With PBE+U, we obtain for Tl2FeO2 (space group No. 72) a lattice constant a of 7.344 Å, a lattice constant b of 10.03 Å and a lattice constant c of 5.959 Å.

Calculations on ScIn3Ga2N6 (space group No. 8) with PET-OMat-S (machine-learned potential) yield a formation energy of -0.4 eV per atom.

With r²SCAN+D3(BJ), we obtain for Cd5MgS2Se4 (space group P3m1) a theoretical smallest direct gap of 1.353 eV.

Calculations on a 2D slab of PTeAsSe2 (uniaxial strain εyy = +6%, y in-plane and ⊥ shortest lattice vector) with PW91 (remark: doubtful) yield an electron affinity of 4.4 eV.

Calculations on wurtzite AlP (space group No. 186) with DFT (LDA) yield a hole mass (harmonic mean over directions) of 0.447 m_e, a shear modulus (Hill average) of 45.49 GPa, a Young's modulus (Hill average) of 116.8 GPa, an elastic constant C11 of 157.6 GPa and an elastic constant C12 of 63.69 GPa.

With DFT-PBEsol, we obtain for ZnB4Ge (space group No. 47) a formation energy of 0.4 eV per atom.

With SevenNet-l3i5 (machine-learned potential), we obtain for Li2CdZnF6 (space group R3) (-1.5% biaxial strain in the (11-20) plane, other dimensions held) an energy relative to the unstrained cell of 2.007 meV/atom and a mean in-plane stress, positive in tension of -1.876 GPa.

Calculations on γ-InSe (space group No. 160) with PBE+D3(BJ) (remark: without LO-TO splitting) yield a highest zone-center phonon of 222 cm⁻¹. Experiment gives it a highest zone-centre phonon of 227 cm⁻¹ (gamma (layered), Raman).

With DFT-PBEsol, we obtain for NiAs-type ScTe ((0001) plane strained biaxially by +2%) a strain normal to the (0001) plane of -2.318 %.

With DFT-HSE06, we obtain for ordered W0.75Mo0.25O3 (space group No. 25) ((001) plane strained biaxially by -0.8%) a theoretical band gap of 1.5 eV.

Calculations on Ti2Si3C5 (space group No. 156) (at 4 GPa) with MACE-MPA-0 (machine-learned potential) yield a volume of 11 Å³ per atom.

With PET-OMat-S (machine-learned potential), we obtain for AuCu3Sn4 (space group No. 12) a formation energy of -0.1 eV per atom.

Calculations on Ta2O5 (space group No. 65) with DFT-PBE yield a lattice constant a of 3.871 Å, a lattice constant b of 13.15 Å, a lattice constant c of 3.891 Å, a density of 7.410 g/cm³ and a mean distance to the nearest neighbour of 1.949 Å. Experiment gives Ta2O5 (rhombic) a density of 8.2 g/cm³.

Calculations on Fe4STe3 (space group Pmm2) (+2% biaxial strain in the (100) plane) with PET-OMat-S (machine-learned potential) yield a volume of 23 Å³ per atom.

Calculations on tetragonal PbTiO3 (ε_[001] = -1.5%, uniaxial) with DFT-PBEsol yield a volume of 13 Å³ per atom. In experiments on unstrained PbTiO3 (P4mm), the volume is 12.68 Å³/atom (298 K, diffraction).

Calculations on GeSi2 (space group No. 164) ((0001) plane strained biaxially by -1%) with Tersoff (force field) yield a volume of 21 Å³ per atom.

With DFT-PBEsol, we obtain for rutile SnO2 (space group No. 136) a volume of 12 Å³ per atom. Experimentally, it has a volume of 11.97 Å³/atom (diffraction).

Calculations on CaAl2Si2-type BaCd2As2 with DFT-PBE (remark: doubtful: the gap is so narrow that the bands may be crossed or inverted) yield a theoretical smallest direct gap of 0.136 eV. Measurements on it find a band gap of 0.73 eV (powder, photoluminescence).

With DFT-PBE, we obtain for VTiC2 (space group No. 123) a density of 5.318 g/cm³, a mean distance to the nearest neighbour of 2.116 Å, a lattice constant a of 3.010 Å, a lattice constant c of 4.232 Å and a mean distance from the Ti site to its 6 nearest neighbours of 2.124 Å.

Calculations on ordered GaP0.25As0.75 (space group No. 121) ((001) plane strained biaxially by -4.5%, remaining dimensions unchanged) with PET-OMat-S (machine-learned potential) yield an energy relative to the unstrained cell of 46.83 meV/atom and a mean in-plane stress, positive in tension of -8.000 GPa.

Calculations on Sc2InB3N6 (space group No. 38) with DFT-PBE yield a density of states within about 0.4 eV of the Fermi level of 0.179 states/eV per atom.

Calculations on ZnZrI6 (space group No. 146) with PET-OMat-S+D3(BJ) (machine-learned potential) yield a shear modulus (Hill average) of 8.09 GPa, a Young's modulus (Hill average) of 20.07 GPa, an elastic constant C11 of 28.65 GPa, an elastic constant C12 of 12.81 GPa, an elastic constant C13 of 3.23 GPa and an elastic constant C33 of 23.33 GPa.

With MACE-MPA-0 (machine-learned potential), we obtain for a sheet of SnGeO2 (remark: doubtful: it includes the strain energy of another functional's geometry) a formation energy of -1.3 eV per atom.

With DFT-PBEsol, we obtain for HfZr2NbO8 (space group No. 25) (ε_[100] = -1.5%, uniaxial) (remark: doubtful) a density of states within about 0.4 eV of the Fermi level of 0.259 states/eV per atom.